Computed values

[GGA-PBEsol] tetragonal Ga₃Co₄Nb (space group I4/mmm): heat of formation = -0.36 eV per atom
[r²SCAN] tetragonal InGaCs₂I₆ (space group P4/mmm): heat of formation = -1.18 eV per atom
[r²SCAN] trigonal In₄NP₂Sb (space group P3m1), P3m1-ordered, unlike-pair fraction 10%: heat of formation = -0.08 eV per atom
[PBEsol+D3] orthorhombic Ag₂AsOF₅ (space group Imm2) (remark: doubtful: it includes the strain energy of another functional's geometry): heat of formation = -1.36 eV per atom
[WC] tetragonal Ga₂TiZn (space group P4/mmm): heat of formation = -0.46 eV per atom
[OFR2] rhombohedral TaB₂ (space group R-3m) (remark: doubtful: it includes the strain energy of another functional's geometry): heat of formation = -0.67 eV per atom [experimental value: TaB2 (P6/mmm): formation enthalpy -50 kcal/mol, or -0.723 eV/atom (298 K)]
[SevenNet-l3i5 (machine-learned potential)] cubic HgNi₄Hf (space group F-43m): heat of formation = -0.31 eV per atom
[PET-OMat-S (machine-learned potential)] monoclinic Zr₂MgN (space group C2/m) (remark: doubtful): heat of formation = -0.92 eV per atom
[GGA-PBEsol] rhombohedral Al₂SnC (space group R-3m): heat of formation = 0.03 eV per atom
[GGA-PBEsol] tetragonal Al₃Ru₂ (space group I4/mmm): heat of formation = -0.67 eV per atom
[SCAN+rVV10] cubic Al₄Co₈Nb₃Ti (space group Pm-3m) (remark: doubtful: it includes the strain energy of another functional's geometry): heat of formation = -0.59 eV per atom
[HSE06] tetragonal Al₃Pd₄La₂Si (space group P-4m2) (remark: doubtful: it includes the strain energy of another functional's geometry): heat of formation = -1.01 eV per atom
[mBEEF] orthorhombic Ge₂Te (space group Cmcm) (remark: doubtful: it includes the strain energy of another functional's geometry): heat of formation = 0.01 eV per atom
[HSE06] Sn3S4Te2 (space group P-3m1) (remark: doubtful: it includes the strain energy of another functional's geometry): heat of formation = -0.22 eV per atom
[rSCAN] tetragonal Al₄Cu₅Ta (space group P4/mmm) (remark: doubtful: it includes the strain energy of another functional's geometry): heat of formation = -0.16 eV per atom
[GGA-PBEsol] trigonal Hg₂MgTe₃ (space group P-3m1): heat of formation = -0.27 eV per atom
[HSE06] monoclinic Sn₄Rh₅CoLa₄ (space group Pm) (remark: doubtful: it includes the strain energy of another functional's geometry): heat of formation = -0.70 eV per atom
[LDA] triclinic Sc₂Si₄O₁₁ (space group P-1) (remark: doubtful: it includes the strain energy of another functional's geometry): heat of formation = -3.29 eV per atom
[r²SCAN] tetragonal Pd₆FeMg (space group I4mm): heat of formation = -0.31 eV per atom
[GGA-PBEsol] rhombohedral Ga₃In₄N₂As₅ (space group R3m): heat of formation = -0.01 eV per atom
[GGA-PBEsol] tetragonal VHf₄CN₄ (space group I4mm): heat of formation = -1.61 eV per atom
[LDA] rhombohedral Bi₂Sr₃ (space group R-3c) (remark: doubtful: it includes the strain energy of another functional's geometry): heat of formation = -0.86 eV per atom
[rVV10] trigonal TiHf₄SSe₉ (space group P3m1): heat of formation = -1.26 eV per atom
[GGA-PBEsol] Zr3TiAs4 (space group P3m1): heat of formation = -1.16 eV per atom
[r²SCAN] monoclinic CoNbScSi₂ (space group C2/m): heat of formation = -0.74 eV per atom
[LDA] rhombohedral MnCaCl₆ (space group R-3): heat of formation = -1.71 eV per atom
[MS-B86bl] Cd4La3CePd8 (space group R-3m): heat of formation = -0.64 eV per atom
[HSE06] tetragonal AlCdRh₄Sc₂ (space group P4/mmm): heat of formation = -1.10 eV per atom
[HSE06] ZrNbSi2As2 (space group P4mm) (remark: doubtful: it includes the strain energy of another functional's geometry): heat of formation = -0.79 eV per atom
[RPA@r2SCAN] tetragonal Mo₂N (space group I4₁/amd): heat of formation = -0.27 eV per atom [experimental value: formation enthalpy -81.9 kJ/mol (at 298 K, by combustion calorimetry)]
[vdW-DF] hexagonal Al₃Cu₂CoSc₃ (space group P-62m) (remark: doubtful: it includes the strain energy of another functional's geometry): heat of formation = -0.48 eV per atom
[PET-OMat-S (machine-learned potential)] tetragonal Zn₂CdBe₂Se₅ (space group I-4m2): heat of formation = -0.68 eV per atom